Measurements on LiH2OCl (Cmcm) find a formation enthalpy of -712.5 kJ/mol (powder, 298.15 K, National Bureau of Standards evaluation of thermochemical measurements). At the PBEsol level, LiH2OCl [Cmcm] shows a ΔHf of -1.44 eV per atom. According to PET-MAD-S 1.6 (machine-learned potential), Be1 Ca3 F8 [No. 65] has a ΔHf of -3.78 eV per atom.